First-principles data

Mg4CdHgSe6 (P1) by mBJ => mean electron mass 0.27 m_e
Hf3C2Si (P63/mmc), Nb substituting for Hf (3-fold site), 1 in 18 by PET-MAD-S 1.6 (machine-learned potential) => substitution energy 0.11 eV
Mo₂SSeTe₂, bismuth on the selenium site (BiSe) in a sheet, substituted fraction x = 1/6 by r2SCAN (remark: doubtful) => ionization energy 5.28 eV
orthorhombic Na₃OPS₃ (No. 36) by HSE06 => theoretical widest gap near the Fermi level 4.068 eV, theoretical gap between filled and empty levels 4.068 eV
Ti5NbAl2C4 (P3m1), neutral Ti-on-Al antisite (next to 6 Al, 3 Nb and 3 Ti), 48-atom cell, from the pure elements by HSE06 (remark: doubtful: it includes the strain energy of another functional's geometry) => defect formation energy 1.24 eV
(001)-oriented orthorhombic AgAu surface (No. 74), 10.1 Å thick film by MACE-MPA-0 (machine-learned potential) => surface energy 0.83 J/m2
orthorhombic ordered GeS₀.₅Se₀.₅ (No. 26), atomically thin sheet, 2-layer-thick film by PBE0@PBE (remark: doubtful) => ionization energy 5.10 eV; vs experimental value: GeS0.5Se0.5 (alloy, Pnma): ionisation energy 5.6 eV (XPS)
triclinic Br₂CoO₃Sb₂ (No. 2), atomically thin sheet, 2-layer-thick film by rVV10 (remark: not the ground state) => net moment 0.38 μB/atom
(110)-oriented tetragonal Mg₄Sr surface (No. 87), 20.3 Å thick film by r2SCAN => density of states within about 0.2 eV of the Fermi level 0.597 states/eV per atom
Be3HgSe4 (P-43m) by TASK => mean electron mass 0.18 m_e
Y9Cu2Pd22Au3 (P1), middle pair by PBEsol => shortest distance between the two Cu atoms 4.479 Å
monoclinic O₃S (No. 14), boron on the sulfur site (BS), substituted fraction x = 1/8 by HSE06 => theoretical widest gap near the Fermi level 4.052 eV, theoretical gap between filled and empty levels 2.337 eV, net spin moment of the cell 3 μB, largest spin moment on one atom 1.097 μB
(010)-oriented monoclinic MoNbP₃Ta surface (No. 8), 9.8 Å thick film by vdW-DF3-opt2 (remark: doubtful: it includes the strain energy of another functional's geometry) => surface energy 2.73 J/m2
tetragonal IrNiSi (No. 129), neutral silicon-on-nickel antisite (SiNi), 24-site supercell, all Δμ = 0 relative to the elemental phases by BLYP (remark: doubtful: it includes the strain energy of another functional's geometry) => defect formation energy 1.01 eV
tetragonal B₂NiRu₂ (No. 127), platinum on the nickel site (PtNi), substituted fraction x = 1/8 by optB88-vdW => density of states within about 0.4 eV of the Fermi level 0.660 states/eV per atom
triclinic AgAs₂CuO₄ (No. 1) by PBEsol => mean electronic relative permittivity 4.937, long-wavelength refractive index (mean over directions) 2.222
FeIr₃Ru, (001)-oriented film, ca. 10 Å thick, in the ordered crystal's own setting, outermost Ir sites occupied by Pd by r2SCAN (remark: doubtful) => density of states within about 0.2 eV of the Fermi level 1.074 states/eV per atom, spin polarisation near the Fermi level -5.33 %, largest spin moment on one atom 3.037 μB
hexagonal CrNi₇ (No. 187), cobalt on the nickel site (CoNi) (site 3 of 3), substituted fraction x = 1/21 by PBEsol => lattice constant a 4.914 Å, lattice constant c 3.994 Å, mean distance from the doped site to its 12 nearest neighbours 2.446 Å, change in volume per atom -0.092 %
tetragonal CdGeNa₂O₄ (No. 82), neutral germanium vacancy (VGe), periodic cell with 40 atoms by r2SCAN+D3(BJ) => net spin moment of the cell 4 μB, largest spin moment on one atom 0.960 μB
hexagonal AlCNbZr (No. 186), tantalum on the niobium site (TaNb), substituted fraction x = 1/8 by rev-vdW-DF2 => density of states within about 0.4 eV of the Fermi level 0.355 states/eV per atom
stannite-type Cu₂S₄SnZn, germanium on the zinc site (GeZn), substituted fraction x = 1/4 by SevenNet-l3i5 (machine-learned potential) => substitution energy 1.68 eV
cubic BaZrO3 (Pm-3m), P substituting for O, 1 in 24 by BEEF-vdW => net spin moment of the cell 1 μB, largest spin moment on one atom 0.320 μB
(110)-oriented cubic AlY₂Zn surface (No. 225), 5.0 Å thick film by HSE06 => density of states within about 0.2 eV of the Fermi level 0.710 states/eV per atom
post-perovskite GeMgO₃, niobium on the germanium site (NbGe), substituted fraction x = 1/6 by r2SCAN => lattice constant a 2.863 Å, lattice constant b 9.371 Å, lattice constant c 7.040 Å, mean distance from the doped site to its 6 nearest neighbours 2.036 Å, change in volume per atom 3.735 %